According to DFT-HSE06, a neutral vacant tin site in ordered Sn<sub>0.2</sub>Si<sub>0.8</sub> in I-4m2, #119 (supercell size: 30 atoms) has a calculated gap between filled and empty levels of 0.000 eV.

According to DFT-PBEsol, Au<sub>3</sub>Cu in Pm-3m, #221 has a volume of 15.7 Å³ per atom. In experiments on Au3Cu (Pm-3m), the volume is 15.76 Å³/atom (diffraction).

According to HISS, nickel incorporated on the niobium sublattice in Nb<sub>2</sub>O<sub>5</sub> in P-1, #2 (substitution level 1/8) has a calculated gap between filled and empty levels of 1.494 eV, a net spin moment of the cell of 3 μB and a largest spin moment on one atom of 1.419 μB.

According to HISS, a sheet of YSiTe3 has an electron affinity of 4.52 eV.

At the DFT-PBEsol level, a neutral Ba interstitial in Ba2Pd6AlB in C2/m (30-atom cell, from the pure elements) shows a formation energy of 1.85 eV.

At the HISS level, SrRu<sub>2</sub>IrGa<sub>4</sub> in R-3m, #166 shows a density of states within about 0.4 eV of the Fermi level of 0.397 states/eV per atom.

According to r2SCAN+rVV10, the CdNiF<sub>4</sub> (100) surface in Cmmm, #65 (10.4 Å thin film) has a net magnetic moment of 0.33 μB per atom.

According to DFT-r2SCAN, PbSn5Se5S in Cm has a formation energy of -0.45 eV per atom.

According to TM, germanium incorporated on the aluminum sublattice in Ga<sub>2</sub>AlAsSe<sub>3</sub> in Cm, #8 (substitution level 1/6) has a calculated widest gap near the Fermi level of 0.434 eV and a calculated gap between filled and empty levels of 0.000 eV.

According to PET-OMat-S (machine-learned potential), Ca2CuNiSi4 in Imm2 has a shear modulus (Hill average) of 37.39 GPa, a Young's modulus (Hill average) of 96.55 GPa, a highest zone-centre vibration of the computed cell of 360.8 cm⁻¹, an energy of mixing from CaNiSi2 and CaCuSi2 in the P63/mmc structure of -9.973 meV/atom, a Poisson's ratio (Hill average) of 0.291 and a longitudinal speed of sound in a polycrystal of 5.922 km/s.

According to DFT-r2SCAN, a neutral vacant oxygen site (next to 3 Sc and 1 Y) in Y<sub>4</sub>Sc<sub>2</sub>O<sub>9</sub> in C2/m, #12 (30-site supercell, all Δμ = 0 relative to the elemental phases) has a formation energy of 6.66 eV.

At the DFT-PBEsol level, a neutral vacant indium site (site 2 of 2) in Au<sub>12</sub>In<sub>3</sub>Bi in Amm2, #38 (32-site supercell, all Δμ = 0 relative to the elemental phases) shows a formation energy of 1.41 eV.

According to OFR2, palladium incorporated on the aluminum sublattice in 2H-AgAlO<sub>2</sub> (substitution level 1/8) (remark: doubtful: the moment doesn't fit the electron count, so bands are partly filled on this k-mesh) has a net spin moment of the cell of 0.866 μB and a largest spin moment on one atom of 0.475 μB.

According to PET-OMat-S (machine-learned potential), FeZn<sub>2</sub>Ga<sub>6</sub> in P-62m, #189 has an elastic constant C11 of 87.18 GPa, an elastic constant C12 of 69.46 GPa, an elastic constant C13 of 42.53 GPa, an elastic constant C33 of 77.34 GPa, an elastic constant C44 of -2.69 GPa and a highest zone-centre vibration of the computed cell of 223.4 cm⁻¹.

According to WC, Mo<sub>5</sub>B<sub>2</sub>P in I4/mcm, #140 has a density of states within about 0.4 eV of the Fermi level of 0.661 states/eV per atom.

At the DFT-PBEsol level, RuCo4Rh4 in Cm shows a volume of 12.1 Å³ per atom.

According to DFT-r2SCAN, Co<sub>3</sub>Ag in P-6m2, #187 has a volume of 12.5 Å³ per atom.

At the DFT-PBEsol level, CrCo5Ga4 in P4/mmm shows a lattice constant a of 2.830 Å, a lattice constant c of 14.24 Å, a density of 9.107 g/cm³, a mean distance to the nearest neighbour of 2.447 Å and a shortest distance between two atoms of 2.420 Å.

At the r2SCAN+SOC level, Cs<sub>3</sub>K<sub>2</sub>AuAs<sub>2</sub> in R-3m, #166 shows a mean electron effective mass of 0.24 electron masses.

According to PBEsol+SOC, the SrPuO<sub>4</sub> (11-20) surface in R-3m, #166 (5.8 Å thin film) (remark: doubtful) has a work function of 3.96 eV.

According to HSE12+SOC, a neutral vacant tantalum site (site 1 of 3) in Ta<sub>6</sub>MoC<sub>7</sub> in C2/m, #12 (supercell size: 42 atoms) has a density of states within about 0.4 eV of the Fermi level of 0.210 states/eV per atom.

At the r2SCAN+rVV10 level, neutral antisite selenium on the tungsten sublattice in TaWSe<sub>4</sub> in P-6m2, #187 (supercell size: 24 atoms) shows a density of states within about 0.4 eV of the Fermi level of 0.469 states/eV per atom.

According to r2SCAN+D3(BJ), an ultrathin sheet of In<sub>2</sub>SSe<sub>2</sub> in C2/m, #12 (layer count 2) has a mean distance to the nearest neighbour of 2.575 Å, a height between the outermost atoms of 17.74 Å and a mean spacing of the layers of 10.11 Å.

At the DFT-HSE06 level, the Rh<sub>2</sub>AgSn<sub>4</sub> (10-11) surface in R-3m, #166 (10.9 Å thin film) shows a work function of 4.35 eV.

At the r2SCAN+rVV10 level, a neutral vacant selenium site (site 2 of 4) in Mo<sub>3</sub>VSe<sub>8</sub> in Pmm2, #25 (supercell size: 24 atoms) shows a spin polarisation near the Fermi level of -11.34 %, a net spin moment of the cell of 1.741 μB and a largest spin moment on one atom of 1.248 μB.

At the BEEF-vdW level, Nb<sub>2</sub>VWC<sub>3</sub> in R3m, #160 (remark: doubtful: it includes the strain energy of another functional's geometry) shows a formation energy of -0.34 eV per atom.

According to HSE12s, LuVO<sub>4</sub> in C2/c, #15 has a calculated widest gap near the Fermi level of 4.647 eV and a calculated gap between filled and empty levels of 4.647 eV. Experiment gives LuVO4 (I41/amd) a band gap of 3.87 eV (luminescence excitation spectra).

At the DFT-HSE06 level, selenium incorporated on the iodine sublattice (site 1 of 4) in TlAlI<sub>4</sub> in P2<sub>1</sub>/c, #14 (substitution level 1/16) shows a calculated widest gap near the Fermi level of 2.994 eV, a calculated gap between filled and empty levels of 1.198 eV, a net spin moment of the cell of 1 μB and a largest spin moment on one atom of 0.416 μB.

According to DFT-HSE06, Sn substituting for Sb (site 2 of 2) in RbKSb2S4 in C2 (1 in 8) has a lattice constant a of 8.976 Å, a lattice constant b of 9.757 Å, a lattice constant c of 6.910 Å, a mean distance from the doped site to its 4 nearest neighbours of 2.567 Å and a change in volume per atom of 0.316 %.

At the DFT-HSE06 level, a neutral interstitial carbon atom in HfIn<sub>2</sub> in P4/mmm, #123 (supercell size: 24 atoms) shows a density of states within about 0.4 eV of the Fermi level of 0.484 states/eV per atom.

According to MACE-MPA-0 (machine-learned potential), TaWCr<sub>2</sub> in Fm-3m, #225 has a formation energy of -0.02 eV per atom.

According to DFT-HSE06, LaPtGa2Al in Imm2 has a density of states within about 0.2 eV of the Fermi level of 0.384 states/eV per atom.